compound; space group; system; experiment; theory; remark; computed lowest direct bandgap [eV]
RbMgAs; P4/nmm; on the lattice of RbMgP; -; SCAN; -; 1.948
InScY2N4; Cmmm; +2.4% biaxial strain in (001), no Poisson relaxation; -; PBE0; -; 2.494
AgCaSrSb; F-43m; -; -; hybrid DFT (HSE06); -; 0.216
trigonal Se; P3121; -; smallest direct gap = 1.95 eV (at an unstated temperature); r²SCAN+D3(BJ); doubtful: two programs disagree under rev-vdW-DF2; 1.268
MgBr2; R-3m; -; MgBr2 (P-3m1): band gap = 8.2 eV; optPBE-vdW; -; 4.289
Ga4BP5; I-4; -; -; hybrid DFT (HSE06); -; 2.724
Zr3S5Se; R3; -; -; DFT (LDA); -; 1.068
SnMgP2O8; C2/m; -1.5% biaxial strain in (100), no Poisson relaxation; -; DFT (LDA); -; 3.159
Zn2AsBr; P-4m2; keeping the Zn2PBr lattice; -; DFT-PBEsol; -; 1.051
RbBaAs; F-43m; -; -; r²SCAN+rVV10; -; 1.367
Li6NCl3; P-3m1; -; -; DD-RSH-CAM; -; 4.436
Cd2SrBaO2S2; P3m1; -; -; MVS; -; 2.907